HSE06@PBE gives AsF6Rb (No. 148) a computed band gap of 8.09 eV.
r2SCAN predicts that alpha-Cr has a density of states within about 0.2 eV of the Fermi level of 0.610 states/eV per atom and a mean Fermi velocity of 5.758 10⁵ m/s.
PBEsol predicts that the (110) CuFeMgMo surface (No. 99) (3.7 Å thick film) has a density of states within about 0.2 eV of the Fermi level of 0.655 states/eV per atom, a spin polarisation near the Fermi level of -26.09 % and a largest spin moment on one atom of 2.591 μB.
vdW-DF-cx predicts that a sheet of CaH2O2 (P-3m1) (4 layers) has a cleavage energy of 0.55 J/m2.
LDA gives a neutral Ti vacancy in gamma-TiCu (P4/nmm) (32-atom cell) a density of states within about 0.4 eV of the Fermi level of 0.744 states/eV per atom.
HSEsol predicts that S8Sn3Ti (No. 166) has a computed band gap of 1.24 eV.
PBE+D4 predicts that N substituting for O in Cu2O (Pn-3m) (1 in 8) has a computed widest gap near the Fermi level of 0.540 eV and a computed gap between filled and empty levels of 0.000 eV. In experiments on undoped Cu2O (Pn-3m), the band gap is 2.2 eV (0 K).
PBE gives Al substituting for Si in GeSi2O6 (C2) (25% Al) a lattice constant a of 8.872 Å, a lattice constant b of 5.114 Å, a lattice constant c of 5.754 Å, a mean distance from the doped site to its 4 nearest neighbours of 1.748 Å and a change in volume per atom of 6.149 %.
PBEsol gives substitutional As on the S site (AsS) (next to 1 Cd and 3 Hg) in ordered Cd0.5Hg0.5S (No. 156) (substituted fraction x = 1/18) (remark: doubtful) a net spin moment of the cell of 0.500 μB and a largest spin moment on one atom of 0.078 μB.
PBEsol predicts that substitutional La on the Ca site (LaCa) in CaLi2 (No. 141) (substituted fraction x = 1/8) has a substitution energy of 0.65 eV.
LDA gives the (001) surface of MoAl12 (Im-3) (7.5 Å film) a work function of 4.02 eV.
LDA predicts that an ultrathin sheet of orthorhombic GeS (1-layer-thick film) has an ionization energy of 5.20 eV. In the lab, GeS (orthorhombic (GeS-type, Pnma)) shows an ionisation energy of 5.7 eV (photoemission).
LDA gives the (11-20) Cu2InO4Sc surface (No. 164) (8.1 Å thick film) a computed band gap of 0.56 eV.
PBEsol gives Ba2Hf3O9Sr (No. 65) an energy of formation of -3.50 eV/atom.
HSE06 predicts that the (110) surface of LuNiP (F-43m) (10.2 Å film) (remark: doubtful: the run may have ended in a false, metastable or unconverged electronic or spin state) has a work function of 3.42 eV.
PBE predicts that Pb substituting for Co in layered LiCoO2 (R-3m) (under +2% of biaxial strain in the (0001) plane, 1 in 13) (remark: doubtful: the moment doesn't fit the electron count, so bands are partly filled on this k-mesh) has a net spin moment of the cell of 0.859 μB and a largest spin moment on one atom of 0.103 μB.
PBEsol gives a slab cut parallel to the (100) plane of FLi2O2V (thickness ≈ 9 Å, indices referred to the ordered cell, Fe substituted for the outermost V) a density of states within about 0.2 eV of the Fermi level of 0.307 states/eV per atom, a spin polarisation near the Fermi level of 32.14 % and a largest spin moment on one atom of 2.391 μB.
LDA gives 9R-SZn an energy of formation of -0.90 eV/atom. When SZn (phase not stated) is measured, the formation enthalpy is -202.9 kJ/mol (298 K).
r2SCAN+D3(BJ)-ATM predicts that a slab cut parallel to the (110) plane of N3Sc2Y (approx. thickness: 9 Å, orientation: {100} (parent cubic basis), substitution: In for outermost Y) has a computed smallest direct gap of 0.872 eV.
r2SCAN predicts that a neutral missing Sn atom (VSn) (next to 1 Ge, 2 Si and 1 Sn) in ordered Sn0.25Ge0.125Si0.625 (No. 8) (vs. pure elements, 32 atoms/cell) has a defect formation energy of 2.34 eV.
PBEsol predicts that Al3GePd2Pt2 (No. 1) has a density of states within about 0.4 eV of the Fermi level of 0.230 states/eV per atom and an energy of mixing from Pd4Al3Ge and Pt4Al3Ge in the R3 structure of -16.89 meV/atom.
PBE gives the (010) ordered Hf0.5Ti0.5Si surface (No. 26) (10.3 Å thick film) a mean distance to the nearest neighbour of 2.516 Å, a distance between the film's outermost nuclei of 9.335 Å and a shortest distance between two atoms of 2.387 Å.
PBE predicts that a neutral Mo-on-W antisite in WMoSi4 (C2/m) (36-atom cell, from the pure elements) (remark: doubtful: it includes the strain energy of another functional's geometry) has a defect formation energy of -0.57 eV.
r2SCAN+D3(BJ) predicts that an ultrathin sheet of FeOCl-type BrNZr (number of layers: 2) has a cleavage energy of 0.24 J/m2.
PBE+U gives an ultrathin sheet of CrI2 (No. 36) (number of layers: 4) a largest spin moment on one atom of 3.808 μB.
optB88-vdW predicts that ordered K0.5Na0.5H (No. 123) has a computed smallest direct gap of 2.850 eV.
PW91 gives an ultrathin sheet of B6C3S2Se (remark: doubtful) an electron affinity of 3.58 eV.
HSE06 predicts that the (11-20) ordered Sc0.5In0.5N surface (No. 166) (11.5 Å thick film) has an electron affinity of 3.24 eV.
RPBE predicts that the (11-20) surface of Hg4ZnSe5 (R3m) (8.5 Å film) has an ionization energy of 5.18 eV.
PBEsol gives a slab cut parallel to the (0001) plane of Zn (thickness of about 7 Å, with substitution of the outermost Zn by Ag) a work function of 4.90 eV.
GW (G0W0 from PBE) gives CuAu-ordered GaAs0.5P0.5 (No. 115) a computed band gap of 1.53 eV. Experiment gives GaAs0.5P0.5 (alloy, F-43m) a band gap of 2.0 eV (300 K).
PBEsol+D3(BJ) gives neutral antisite P on the In sublattice (PIn) (site 1 of 4) in ordered In0.8Ga0.2P0.6As0.4 (No. 8) (vs. pure elements, 30 atoms/cell) (remark: doubtful: it includes the strain energy of another functional's geometry) a defect formation energy of 1.96 eV.